- beta-NbPt3: MS2 unit cell dimension a 4.866 Å, b-axis length 5.531 Å, c-axis length 9.276 Å, angle between the a and c axes 100.72 deg; vs measured: b = 5.537 Å (on the paper's own axes)
- Ti2Ag (I4/mmm): r²SCAN unit cell dimension a 2.940 Å, c-axis length 11.929 Å; vs measured: a = 2.95 Å (MoSi2 type (C11b))
- CsNbB2O6 (#31): PBE+D3 unit cell dimension a 7.598 Å, b-axis length 4.011 Å, c-axis length 9.774 Å; vs measured: a = 7.527, b = 3.988, c = 9.717 Å (diffraction, on the paper's own axes)
- Na2SO3 (#147): GGA-PBEsol unit cell dimension a 5.470 Å; vs measured: a = 5.451, c = 6.152 Å (hexagonal)
- B1 LaP: r²SCAN+rVV10 unit cell dimension a 6.050 Å; vs measured: a = 6.025 Å (NaCl type)
- Fe2P-type Pt2Ge (#189): GGA-PBEsol unit cell dimension a 6.751 Å, c-axis length 3.471 Å; vs measured: a = 6.67, c = 3.52 Å (C22)
- rock-salt YN (#225): PBE0 unit cell dimension a 4.883 Å; vs measured: a = 4.877 Å (NaCl type, 296 K)
- NbSbO4 (#33): HSEsol unit cell dimension a 5.505 Å, b-axis length 4.891 Å, c-axis length 11.763 Å; vs measured: a = 5.557, b = 4.932, c = 11.795 Å (diffraction, on the paper's own axes)